According to PBE+D3, a (010)-oriented surface of GaAlNP (space group Cm, No. 8) (7.0 Å thick) has an electron affinity of 3.85 eV.
At the r2SCAN level, a (11-20)-oriented surface of 9R-zinc sulphide (space group R3m, No. 160) (5.8 Å thick) shows an electron affinity of 3.30 eV. In the lab, ZnS (phase not stated) shows an electron affinity of 3.9 eV (300 K).
According to PBEsol, a (11-20)-oriented surface of ordered ZnS0.8Se0.2 (space group R3m, No. 160) (7.7 Å thick) has an electron affinity of 3.57 eV.
According to r2SCAN, a film, in (001) orientation, of stannic oxide (around 8 angstroms thick, outermost tin swapped out for hafnium) has an electron affinity of 3.06 eV.
According to PBE+D3(BJ), a (11-20)-oriented surface of wurtzite cadmium telluride (9.2 Å thick) has an electron affinity of 3.70 eV. Experimentally, CdTe (F-43m) has an electron affinity of 4.28 eV.
According to PBE, a (100)-oriented surface of ordered PbS0.8Se0.2 (space group C2/m, No. 12) (12.3 Å thick) has an electron affinity of 3.78 eV.
At the PBEsol level, a (010)-oriented surface of AgGaSSe (space group Cc, No. 9) (8.2 Å thick) shows an electron affinity of 4.22 eV.
At the SCAN level, a (11-20)-oriented surface of ordered Hg0.5Zn0.5Se0.5Te0.5 (space group P3m1, No. 156) (6.5 Å thick) shows an electron affinity of 4.18 eV.